Simulation summary

| formula | symmetry | case | experiment | theory | result |
|---|---|---|---|---|---|
| trigonal AgCuIn2 | #156 | - | - | DFT (PBEsol) | atomic volume 19.2 Å³ per atom |
| CdS | P63mc | - | CdS (wurtzite, zincblende): static permittivity = 8.9 (300 K) | r2SCAN meta-GGA | static dielectric constant 9.0 |
| NbWTi2O8 | Cm | - | - | r2SCAN+SOC | density of states within about 0.4 eV of the Fermi energy 0.147 states/eV per atom |
| hexagonal close-packed Rh | - | - | Rh (Fm-3m): volume = 13.75 Å³/atom (diffraction) | MACE-MPA-0 (machine-learned potential) | atomic volume 14.1 Å³ per atom |
| tetragonal YSc2GaN4 | #119 | - | - | DFT (PBEsol) | ρ 5.383 g/cm³; ⟨dNN⟩ 2.226 angstrom; lattice parameter a 4.567 angstrom; lattice parameter c 9.008 angstrom; mean Ga-site bond distance (CN = 6) 2.277 angstrom |
| TaNbCN | Cm | - | - | PET-OMAD-S (machine-learned potential) | Hill shear modulus 166.1 GPa; modulus of elasticity (Hill average) 417.4 GPa; ν (Hill average) 0.257; polycrystalline P-wave velocity 6.682 km s⁻¹; transverse acoustic velocity vT in polycrystalline form 3.823 km s⁻¹; θD^el 569.4 K |
| ScGaAl2N4 | P4mm | -3% uniaxial strain along [100], other dimensions held | - | HSE06 hybrid DFT | computed band gap 1.72 eV |
| cubic Pd3Ir | #221 | - | - | SevenNet-l3i5 (machine-learned potential) | E_form 0.17 eV atom⁻¹ |
| TaN | P-62m | -0.75% biaxial strain in the (10-10) plane | - | DFT-LDA | density of states within about 0.2 eV of the Fermi energy 0.099 states/eV per atom |
| trigonal Mg2ZnSTe2 | #156 | - | - | DFT (PBE) | average electron effective mass 0.16 m0 |
| tetragonal Rb2BaV4O12 | #123 | - | - | PBE+U | maximum atom-resolved spin moment 0.000 Bohr magnetons |
| monoclinic MoFeB8 | #12 | - | - | revPBE | density of states within about 0.2 eV of the Fermi energy 0.100 states/eV per atom |